Benchmark for C20H14N2O8 (P-1)

Volume: expt.: 9.84 Å³/atom (296 K, diffraction) | calculated: r2SCAN+rVV10 9.26 Å³/atom; r2SCAN+D4 9.457 Å³/atom; SevenNet-l3i5+D3(BJ) (machine-learned potential) 9.518 Å³/atom; HSE06+D3(BJ) 9.78 Å³/atom; optPBE-vdW 9.794 Å³/atom; r2SCAN+D3(BJ) 9.4 Å³/atom; rVV10 9.53 Å³/atom